r²SCAN predicts that La4O3Br4 (space group Pmm2, orthorhombic) has a hole effective mass along the b axis of 3.3 m0, a hole effective mass along the a axis of 5.0 m0 and a hole effective mass along [001] of 8.0 m0.
r²SCAN gives Ru(Se2O5)(SeO4) (space group Cc) a Pugh's ductility index (B/G) of 1.80, a longitudinal acoustic velocity of 3.96 km s⁻¹, a transverse sound velocity of 2.24 km s⁻¹, an average sound velocity of 2.49 km s⁻¹, a Debye temp. of 300 K and a minimum lattice contribution to the thermal conductivity of 0.77 W m-1 K-1.
r²SCAN predicts that Sr2Zn3AlSn4 (space group P-4m2, tetragonal) has a cell volume per atom of 24.8 Å3/atom.
r2SCAN+rVV10 gives KBaAg2Te4 (space group I4mm, tetragonal) a ⟨V_Bader⟩(K) of 21.1 Å³, a ⟨V_Bader⟩(Ag) of 21.5 Å³, a ⟨V_Bader⟩(Ba) of 27.0 Å³ and a ⟨V_Bader⟩(Te) of 38.6 Å³.
r²SCAN gives Y2RhPt3Si4 (space group P-4m2, tetragonal) a volume-normalized absorption cross section of a small nanosphere in water (400–700 nm) of 18 μm²/μm³ and a volume-normalized absorption cross section of a small nanosphere in water (700–1350 nm) of 7.5 μm²/μm³.
r²SCAN gives TaMo3Ga2C2 (space group P3m1, trigonal) a ρλ along the worst axis of 28.4 ×10⁻¹⁶ Ω m².
r²SCAN gives Sr3CdIrO6 (space group R-3c) a Pugh's ductility index (B/G) of 2.48, a longitudinal acoustic velocity of 5.03 km s⁻¹, a transverse sound velocity of 2.58 km s⁻¹, an average sound velocity of 2.89 km s⁻¹, a Debye temp. of 355 K and a minimum lattice contribution to the thermal conductivity of 0.97 W m-1 K-1.
r²SCAN predicts that NaMoO2(PO4) (space group P21/c, monoclinic) has a cell volume per atom of 12.8 Å3/atom. When it is measured, the volume is 12.76 Å³/atom (diffraction).